crystal, space group, system, theory, result, experimental value
HgCdAl4Te8, C2, carriers: holes, HSE06, "hole mass in HSE06, in the lightest direction 0.40 mₑ; hole mass in HSE06, in the heaviest direction 0.70 mₑ; assured density-of-states mass of the holes in HSE06 0.40 mₑ; complexity factor of the holes in HSE06 0.8; assured complexity factor of the holes in HSE06 0.8; least vertical distance from the holes' band to the next, near its edge, in HSE06 0.12 eV", -
HfTaNbC₃, "Imm2, No. 44", -, PBEsol, density 11.92 g/cm³; energy above competing phases 11 meV/atom; states at Fermi level 0.29 per eV per atom, -
Ac₂SbN, "P2₁/m, No. 11", -, r2SCAN, bulk modulus 57 GPa, -
CuInW₂O₈, "C2/c, No. 15", -, HSEsol, computed least direct gap 2.05 eV; computed band gap with spin-orbit coupling 1.97 eV; density 8.16 g/cm³; energy above competing phases 0 meV/atom, -
HgZnBiI, Pmma, -, HSE06+D3, magnetic moment 0.00 μB per atom, -
(001)-oriented Cd₁₄TiTe₁₆ surface, "P4̄2₁m, No. 113", -, r²SCAN+rVV10, ionization energy 5.81 eV, -
Ag2Te2S, C2/m, -, HSE06, computed band gap 0.00 eV, -
HfZr2WC4, R-3m, -, r2SCAN, density 10.20 g/cm³; energy above competing phases 18 meV/atom; cohesive energy 7.82 eV/atom; states at Fermi level 0.06 per eV per atom, -
hexagonal Mn₃Ge, -, -, r2SCAN, magnetic moment 0.66 μB per atom, "Mn3Ge (D0_22, I4/mmm): saturation moment per atom 0.23 μB (298 K, composition Mn3.4Ge)"
Cs₂Rb₂BaSrTh₂O₈, "C2/m, No. 12", carriers: holes, "HSE06 with spin-orbit coupling where it matters, averaged at 300 K, over all directions", mean hole mass in HSE06 1.43 mₑ, -
CsNb₃O₈, "P2₁/m, No. 11", -, HSE06, formation energy -2.69 eV per atom, -
Zr2N, I41/amd, (105) surface, r²SCAN+rVV10, surface energy 2.49 J/m², -
Na₃RhAu₂Sn₃, "P6̄2m, No. 189", -, r2SCAN, density 8.00 g/cm³; energy above competing phases 19 meV/atom; cohesive energy 3.18 eV/atom; states at Fermi level 0.37 per eV per atom, -
Cs2Ti2O5, C2/m, -, r²SCAN+U+rVV10, volume 17.7 Å³ per atom, -
ferric arsenate, "Pnma, No. 62", -, r²SCAN+U+rVV10, largest atomic moment 3.96 μB; magnetisation 0.00 T; lead of parallel spins over the best other order -64 meV per magnetic atom, "FeAsO4 (P21/c): ordered moment 4.01 μB (for Fe, 4.2 K, time-of-flight neutron powder diffraction)"
Sr₂₃CePoTe₇O₄₈, "P1̄, No. 2", -, r²SCANh, magnetic moment 0.00 μB per atom, -
IrO3, Pnna, -, r2SCAN, formation energy -0.56 eV per atom, -
(0001)-oriented CoRu₂Zn surface, "P6̄m2, No. 187", slab: large, r2SCAN, adsorption energy of N by r2SCAN -1.16 eV; adsorption energy of O by r2SCAN -0.55 eV; adsorption energy of N less that of O by r2SCAN -0.61 eV, -
Ti₂FeRh, "Fm3̄m, No. 225", -, r2SCAN, volume 14.1 Å³ per atom, -
Na₂Mg₅Al₁₈O₃₂F₂, "R3m, No. 160", -, r2SCAN, magnetic moment 0.00 μB per atom, -
ScHf₃P₂S₄, "R3̄m, No. 166", -, r²SCAN+rVV10, magnetic moment 0.00 μB per atom, -
HgZn4BeTe6, C222, (011) surface, r²SCAN+rVV10, surface energy 0.42 J/m², -
Na₄Li₂RhSb₄, "P4/mnc, No. 128", -, r²SCAN+rVV10, volume 22.3 Å³ per atom, -
Sc₄Se₃SCl₄, "P2₁/m, No. 11", -, r²SCAN+D4, density 3.33 g/cm³; energy above competing phases 10 meV/atom, -